Simulation summary

formula	space group	system	method	result	experimental value
rock-salt yttrium monotelluride	#225	-	PBE	mean atomic volume 29.3 A^3/atom	volume 28.30 Å³/atom (diffraction)
Na-doped (10^20.3 cm⁻³) SnSe alloyed with 40% SnS and grown at 600 °C with an anion share of 0.9	-	-	HSE (33% exact exchange) defect energies in mass action	base-10 logarithm of the hole concentration per cm³ 20.29; solid solubility as log10(atoms/cm³) 19.95; supersaturation (μ − μ_sat) 0.148 eV	-
Cs2Li3O4Tl	#72	-	r2SCAN	mean atomic volume 16.5 A^3/atom	-
CaN2Zn2	#164	-	HSE06	calculated direct gap E_g^dir 1.89 eV	band gap 1.98 eV (trigonal, isostructural to CaMg2N2, ceramic, 10 K, photoluminescence)
MoS2 doped to 10^19.5 cm⁻³ with niobium and grown at 700 °C with the anion chemical potential a fraction 0.7 of the way from the anion-poor to the anion-rich limit	-	-	HSE06 defect energies in mass action	base-10 logarithm of the hole concentration per cm³ 18.40; supersaturation (μ − μ_sat) -0.419 eV	-
beta-gold monoselenide	#12	-	r²SCAN+rVV10	E_form -0.09 eV per atom	formation enthalpy -8.36 kJ/mol (with 3–5% of the gold replaced by silver, at 298 K, by solid-state galvanic cells)
ZrCuAl3	P4/mmm	-	r2SCAN	E_form -0.42 eV per atom	-
LiRu3Si3Ti2(011)	#38	-	RPBE	RPBE adsorption energy of N -1.68 eV	-
AgPd2Ra2Tl(10-1)	#8	-	PET-MAD	transition-state energy E_TS for dissociative adsorption of N2 (ML force field for both relaxation and energies) 2.76 eV; MLIP energy of adjacent coadsorbed N2 fragments (MLIP-relaxed structures) 2.26 eV	-
AlIr2Li(100)	#225	-	r2SCAN	work function 3.68 eV	-
Li6O2Po	#227	-	r2SCAN	mass per unit volume 3.86 g/cc; E_hull (compound itself excluded from the hull) 22 meV/atom; atomization energy per atom 3.56 eV per atom	-
zinc-blende beryllium selenide	-	-	HSE06	calculated E_g 3.48 eV	band gap 4.0 eV
Pb2Pd	#225	-	r²SCAN+rVV10	E_form -0.19 eV per atom	-
CNTh2	#166	-	PBE	mean atomic volume 18.4 A^3/atom	-
PtThZn	#62	-	PBEsol	net magnetic moment μ 0.00 μB/atom	-
SrPd2As2	I4/mmm	(101) surface	r2SCAN	work function 4.60 eV	-